First-principles data

1. SnGe2S3 [I4/mmm]: DFT (PBEsol) minimum optical phonon frequency ω<sub>min</sub> at the Γ point (imaginary modes negative) -96.32 cm^-1
2. Al<sub>3</sub>InO<sub>6</sub> [R-3]: r2SCAN meta-GGA mass density 4.822 g cm⁻³, average nearest-neighbor distance ⟨d<sub>NN</sub>⟩ 1.888 Å, a 5.048 Å, c-axis lattice parameter 13.66 Å, ⟨d<sub>NN</sub>⟩ (In site, 6-fold coordination) 2.156 Å
3. In7P4As3 [Cm], -1.2% biaxial strain in the (001) plane: GFN1-xTB (tight binding) atomic volume 26.8 A^3/atom
4. LiCu2 [I4/mmm]: r2SCAN meta-GGA density of states within about 0.2 eV of the Fermi energy 0.293 states/eV per atom
5. AgInO<sub>4</sub>Sr<sub>2</sub> [P4/mmm], at the lattice parameters of Ba<sub>2</sub>AgInO<sub>4</sub>: DFT (PBE) (remark: without LO-TO splitting) highest Γ-point phonon frequency 637 cm^-1
6. Mg3ZnO4 [P4/mmm], -4.5% uniaxial strain along [001]: PET-OMAD-S (machine-learned potential) atomic volume 9.3 A^3/atom
7. AuCu3Sn4 [P2/m], +3% uniaxial strain along [100]: DFT (PBEsol) energy relative to the unstrained structure 6.365 meV atom⁻¹, uniaxial stress (tension positive) 3.590 GPa
8. AlGa<sub>3</sub>Li<sub>4</sub>O<sub>8</sub> [P1], +1.2% biaxial strain parallel to (001): PET-OMAD-S+D3(BJ) (machine-learned potential) energy relative to the unstrained structure 1.586 meV atom⁻¹, mean in-plane stress (negative in compression) 2.067 GPa
9. InTe [I4/mcm], +1% biaxial strain in the (001) plane: DFT (PBEsol) minimum optical phonon frequency ω<sub>min</sub> at the Γ point (imaginary modes negative) -39.95 cm^-1
10. CdMgO<sub>3</sub>Zn [P3m1], ε_[1-100] = +0.75%, uniaxial: GLLB-SC effective mass of electrons 0.26 m0
11. Cr<sub>3</sub>Ga [Pm-3n]: DFT (PBE) atomic volume 12.1 A^3/atom; vs measured: volume = 12.58 Å³/atom (diffraction)
12. Si<sub>8</sub>TaTi<sub>2</sub>Zr [C222]: PET-OMat-S (machine-learned potential) (remark: without LO-TO splitting) highest Γ-point phonon frequency 415 cm^-1
13. wurtzite MgTe [P6<sub>3</sub>mc], -1% biaxial strain parallel to (11-20): DFT (PBEsol) a 4.541 Å, c-axis lattice parameter 7.340 Å, mass density 3.809 g cm⁻³, average nearest-neighbor distance ⟨d<sub>NN</sub>⟩ 2.777 Å, minimum first-shell distance around Mg 2.777 Å, maximum first-shell bond length around magnesium 2.783 Å; vs measured: unstrained MgTe (P63mc): a = 4.54, c = 7.395 Å; unstrained MgTe (wurtzite, P63mc): density = 3.85 g/cm³
14. Hg<sub>3</sub>SSe<sub>5</sub>Zn<sub>3</sub> [P3m1]: Stillinger-Weber (force field) minimum optical phonon frequency ω<sub>min</sub> at the Γ point (imaginary modes negative) 26.74 cm^-1
15. chalcopyrite CuGaS<sub>2</sub> [I-42d], initial space group Cc: r2SCAN meta-GGA energy difference ΔE with respect to the I-42d phase 0.000 meV atom⁻¹
16. NbMoS3Se [P3m1], at 3 GPa: optB88-vdW theoretical band gap E<sub>g</sub> 0.00 eV
17. NTaV [P4/nmm]: PET-OMAD-S (machine-learned potential) C<sub>44</sub> 129.3 GPa, ν<sub>H</sub> 0.260, polycrystalline longitudinal elastic wave velocity v<sub>l</sub> 6.283 km/s, v<sub>t</sub> (polycrystal) 3.579 km/s, Θ<sub>D</sub> (elastic) 527.3 K
18. InGa2P3 [R3]: MACE-MPA-0 (machine-learned potential) atomic volume 22.8 A^3/atom
19. AlB3N4 [C2/m], -0.5% biaxial strain in the (001) plane: rVV10 (remark: doubtful: the cell may not be fully relaxed) c-axis lattice parameter 6.763 Å, mass density 2.592 g cm⁻³, strain along the (001) plane normal 0.218 %
20. BiMnO<sub>3</sub> [R3c]: DFT-LDA electron spin polarization in an energy window around E<sub>F</sub> 100 %, largest on-site spin moment 3.875 Bohr magnetons; vs measured: BiMnO3 (monoclinic perovskite, C2): ordered moment = 3.2 μB (for Mn, 20 K, neutron powder diffraction)
21. HfSi<sub>4</sub>Ti<sub>2</sub>Zr [Pm]: SevenNet-l3i5 (machine-learned potential) (remark: without LO-TO splitting) highest Γ-point phonon frequency 415 cm^-1
22. Al<sub>8</sub>As<sub>5</sub>P<sub>3</sub> [R3m], +2% biaxial strain parallel to (0001): r2SCAN meta-GGA theoretical minimum direct energy gap 2.198 eV
23. FePd [R-3m], AFM stacking of FM (11-20) layers: DFT (PBE) density of states within about 0.4 eV of the Fermi energy 1.315 states/eV per atom, largest on-site spin moment 2.825 Bohr magnetons; vs measured: FePd (CuAu (L1_0) type, ordered, P4/mmm): ordered moment = 2.9 μB (for Fe, extrapolated to 0 K, neutron diffraction and magnetization)
24. AlTb<sub>3</sub> [Pm-3m], ε_[111] = -2%, uniaxial: rSCAN total magnetic moment per atom 4.94 μ_B/atom
25. GeSeSnTe [Pmn2<sub>1</sub>], +1.5% biaxial strain parallel to (010): rev-vdW-DF2 effective mass of electrons 0.23 m0
26. AlGaNP [Pmm2], -1% biaxial strain parallel to (001): r2SCAN+D3(BJ) energy relative to the unstrained structure 1.883 meV atom⁻¹, mean in-plane stress (negative in compression) -2.014 GPa
27. W2GeSi3 [C2/m], +1.5% uniaxial strain along [100]: DFT (PBEsol) density of states within about 0.4 eV of the Fermi energy 0.176 states/eV per atom, energy relative to the unstrained structure 4.430 meV atom⁻¹, uniaxial stress (tension positive) 6.705 GPa
28. Pb<sub>5</sub>STe<sub>4</sub> [I4/mmm], under 2 GPa: DFT (PBE) atomic volume 32.4 A^3/atom
29. δ-HfN, +1% biaxial strain parallel to (001): DFT-LDA mass density 14.14 g cm⁻³, average nearest-neighbor distance ⟨d<sub>NN</sub>⟩ 2.225 Å, minimum first-shell distance around N 2.225 Å, maximum first-shell bond length around nitrogen 2.254 Å, strain along the (001) plane normal -0.324 %; vs measured: unstrained HfN (Fm-3m): density = 14 g/cm³
30. CdCuGa<sub>4</sub>O<sub>8</sub> [F-43m]: MACE-MPA-0 (machine-learned potential) atomic volume 11.4 A^3/atom
31. SnTe<sub>4</sub>Zr [P-3m1], -0.5% biaxial strain parallel to (0001): r2SCAN+D3(BJ) a 4.031 Å, c-axis lattice parameter 13.51 Å, mass density 6.290 g cm⁻³, average nearest-neighbor distance ⟨d<sub>NN</sub>⟩ 2.919 Å, minimum first-shell distance around Sn 2.926 Å, maximum first-shell bond length around tin 2.926 Å
32. GaAl4Sb5 [Imm2]: DFT (PBEsol) (remark: without LO-TO splitting) highest Γ-point phonon frequency 318 cm^-1